First-principles data

crystal & space group & case & functional & result & measured \\
\hline
tetragonal Eu2Nb5O9 & P4/mmm & - & r2SCAN & average volume per atom 13 Å3/atom & - \\
triclinic B3KO5 & P1 & NSP calculation & r²SCAN+rVV10 & computed smallest valence-to-conduction band separation at the same k-point 6.08 eV & - \\
cubic BrLi & F-43m & - & r2SCAN & ρ 2.88 g/cm3; formation energy with respect to competing phases -919 meV atom⁻¹; crystal binding energy relative to isolated atoms 3.19 eV per atom & BrLi (Fm-3m): cohesive energy = 622.48 kJ/mol (298 K); BrLi (cubic, Fm-3m): density = 3.46 g/cm³ (298 K) \\
hexagonal Bi3Zr5 & P6_3/mcm & - & r2SCAN & ρ 9.38 g/cm3; formation energy with respect to competing phases 35 meV atom⁻¹; crystal binding energy relative to isolated atoms 4.80 eV per atom; D(E_F) 0.68 per eV per atom & - \\
monoclinic B4O5S & Cc & - & PBE & ρ 1.21 g/cm3; formation energy with respect to competing phases -10 meV atom⁻¹; crystal binding energy relative to isolated atoms 6.42 eV per atom & - \\
cubic AgAuBr6Cs2 & Fm-3m & - & r²SCAN+rVV10 & computed bandgap energy 0.0 eV & - \\
tetragonal As2BaCr2 & I4/mmm & - & r²SCAN+rVV10 & ρ 5.86 g/cm3; formation energy with respect to competing phases -56 meV atom⁻¹; crystal binding energy relative to isolated atoms 3.92 eV per atom; D(E_F) 0.55 per eV per atom & - \\
EuIr2P2 & I4/mmm & - & r2SCAN & heat of formation -1.0 eV per atom & - \\
CoPd2Te2 & Ibam & - & r2SCAN & bulk modulus B 109 GPa & - \\
tetragonal CuS2 & P-42_1m & - & PBE & heat of formation -0.1 eV per atom & - \\
LiGaO2 & Pna21 & - & G0W0 with the Bethe-Salpeter equation (from r²SCAN) & computed optical band gap (G0W0-BSE) 5.70 eV; energy of the lowest-lying direct excitonic state at the G₀W₀+BSE level 5.70 eV; computed E_b of the optical-gap exciton 0.50 eV & band gap = 5.6 eV (powder, optical band gap) \\
monoclinic Li4Mo3O11 & C2 & - & r2SCAN & average volume per atom 17 Å3/atom & - \\
CuTiF6 & P-1 & - & r2SCAN & computed bandgap energy 1.2 eV & - \\
orthorhombic BaCaO6Zr2 & Cmcm & - & r2SCAN & heat of formation -3.5 eV per atom & - \\
RuPS & P21/c & - & PBE & average volume per atom 15 Å3/atom & - \\
tetragonal Pt2ScSn2Ta & I-42d & start: r²SCAN & GW (G₀W₀@r²SCAN) & computed bandgap energy 1.5 eV & - \\
NaMnCrO4 & Pnma & - & r²SCAN+U & max. atomic moment 2.59 μ_B; magnetisation μ_0M 0.00 T; energy of the lowest non-ferromagnetic order relative to the ferromagnetic state -8 meV per magnetic atom & - \\
cubic double perovskite LuO6Pb2Ta & - & - & r2SCAN & net spin moment 0.0 Bohr magnetons per atom & - \\
trigonal Al4NpPt15 & P3m1 & - & r2SCAN & heat of formation -0.7 eV per atom & - \\
rhombohedral K3PrS3 & R3c & gap: HSE06, wavelength: 589, thickness: 500 & PBE with independent particles and HSE06's gap, at long wavelengths & index of refraction n(λ → ∞) at the independent-particle level 2.10; static birefringence Δn (IPA) 0.124 & - \\
monoclinic AsCuFeO5 & C2/c & element: Fe & PBEsol+U+V & average linear-response Hubbard U 6.27 eV; mean extended Hubbard parameter V for metal–ligand pairs (linear response) 1.15 eV; fraction of d character at the top of the valence band in PBEsol+U+V 11 % & - \\
monoclinic Rb2Se3Zr & C2/c & - & HSEsol & computed bandgap energy 2.1 eV & - \\
monoclinic CuGeO6Te & Pc & - & r2SCAN & heat of formation -1.2 eV per atom & - \\
β1-NiZn & P4/mmm & (100) slab, NSP calculation & r2SCAN & E_surf 2.0 J m⁻² & - \\